Task: estimate the an optimally tuned hybrid with spin-orbit coupling result for Rb3GaO3 (rubidium gallium oxide) (C2/m).
Answer: computed electronic band gap 5.3 eV

Q: What does MS2 give for the Y-Zn-Ga compound Y3Zn7Ga4 (C2/m)?
A: The mass density is 6.84 g/cc and the electronic density of states at the Fermi level N(EF) is 0.28 per eV per atom.

Task: estimate the r2SCAN result for a (10-11)-oriented Ge2Te3 surface (P-3) (remark: perhaps lowered by a distortion).
Answer: E_surf 0.1 J/m^2

Q: What does HSE06 give for BaCa2In6O12 (barium calcium indium oxide) (P-6)?
A: The computed electronic band gap is 3.6 eV.

Task: estimate the r2SCAN result for a neutral Zn vacancy in Ta-Rh-Zn compound TaRh4Zn3 (P4/mmm) (at the Zn-rich extreme).
Answer: formation energy 2.3 eV

Task: estimate the HSE06 result for NbIn12Sb3O28 (C2/m).
Answer: enthalpy of formation -1.6 eV per atom

Q: What does r2SCAN give for the Ti-V-Co compound Ti2V2Co (I4/mmm) (remark: the magnetic order is undecided)?
A: The magnetization M is 0.0 μB per atom.

Task: estimate the PBEsol result for the (120) surface of YRhO3 (yttrium rhodium oxide) (Pnma).
Answer: E_surf 2.0 J/m^2

Q: What does r2SCAN give for a neutral Nb vacancy in Ba3CdNb2O9 (barium cadmium niobium oxide) (P-3m1)?
A: The total magnetic moment change ΔM upon vacancy formation is 1 μB.

As measured, Tl2CO3 (C2/m) has a density of 7.11 g/cm³ (monoclinic, 298 K).
Q: What does r²SCAN+rVV10 give for Tl2CO3 (C2/m)?
A: The mass density is 7.60 g/cc and the E_coh is 4.74 eV per atom.

Task: estimate the r2SCAN result for a (001)-oriented Ti8CN4 surface (P-4m2).
Answer: E_surf 1.9 J/m^2

Task: estimate the r²SCAN+U with independent particles and HSE06's gap, where absorption reaches 1 per μm result for NiLaB3O7 (Cmme) (gap: HSE06, wavelength: 589, thickness: 500) (remark: by direct transitions alone, 0.16 eV above the indirect gap).
Answer: optical absorption edge taken at α = 1 μm⁻¹ 5.29 eV

Task: estimate the r2SCAN result for Be15InSn16P32 (beryllium indium tin phosphide) (P-4).
Answer: mass density 4.03 g/cc, E_hull (compound itself excluded from the hull) 23 meV/atom, E_coh 3.70 eV per atom and electronic density of states at the Fermi level N(EF) 0.10 per eV per atom

Q: What does r2SCAN give for CuMn31N32 (copper manganese nitride) (I4/mmm)?
A: The enthalpy of formation is -0.6 eV per atom.

Experimentally, TaBiO4 (P-1) has a band gap of 2.77 eV (powder, UV-visible diffuse reflectance).
Task: estimate the an optimally tuned hybrid with spin-orbit coupling result for orthorhombic TaBiO4.
Answer: computed electronic band gap 4.6 eV

Task: estimate the r2SCAN result for Ti2Si (P63/mmc) (remark: the magnetic order is undecided).
Answer: magnetization M 0.0 μB per atom